DFT results

compound	symmetry	system	functional	remark	result	experiment
Cs₃AuGe₄	Pmmn	+2.4% (001) biaxial strain	DFT-r2SCAN	-	lattice constant a 7.435 Å; lattice constant b 13.46 Å; lattice constant c 6.124 Å; density 4.801 g/cm³; mean distance to the nearest neighbour 2.993 Å; shortest distance from Ge to its first shell of neighbours 2.550 Å	Cs3AuGe4 (Pmmn): a = 7.179, b = 12.993, c = 6.122 Å (on the paper's own axes)
CaPdAl₆	P4/mmm	-	AM05	-	energy of formation -0.33 eV/atom	-
V2RhPt	Cmmm	-	DFT-r2SCAN	-	transverse speed of sound in a polycrystal 3.255 km/s; elastic Debye temperature 451.4 K	-
FeZnPb₂O₆	R3	uniaxial strain ∥ [0001]: +3%	DFT-HSE06	-	net moment 0.21 μB/atom	-
Zr₃Pt₄P₄	I-42m	-	DFT-PBEsol	-	lowest optical phonon at the zone centre (negative if imaginary) 55.54 cm⁻¹	-
In2AlN3	P3m1	-	PET-OMat-S (machine-learned potential)	-	energy of formation -0.36 eV/atom	-
Pt₂PbGe₂	P6₃/mmc	-	DFT (LDA)	doubtful: it includes the strain energy of another functional's geometry	energy of formation -0.35 eV/atom	-
Ca₃GeO₅	P-43m	-	DFT-PBEsol	-	mean electron mass 0.42 m_e	-
scandium niobate	I4₁/amd	-	WC	-	calculated band gap 3.46 eV	ScNbO4 (P2/c): optical gap = 4.8 eV (from a fit with excitons, not a Tauc plot, at room temperature, by diffuse reflectance, on a powder)
Lu₂SSe₂	Immm	uniaxial strain ∥ [001]: +2%	DFT-HSE06	-	calculated smallest direct gap 2.288 eV	-
ordered Sn₀.₅Ge₀.₅Se	Pmn2₁	-	rMS-RPBEl	doubtful: it includes the strain energy of another functional's geometry	energy relative to the P21/c order 3.224 meV/atom	-
AgBi₂Sb	Pmmm	-	MACE-MPA-0 (machine-learned potential)	-	lowest optical phonon at the zone centre (negative if imaginary) -27.03 cm⁻¹	-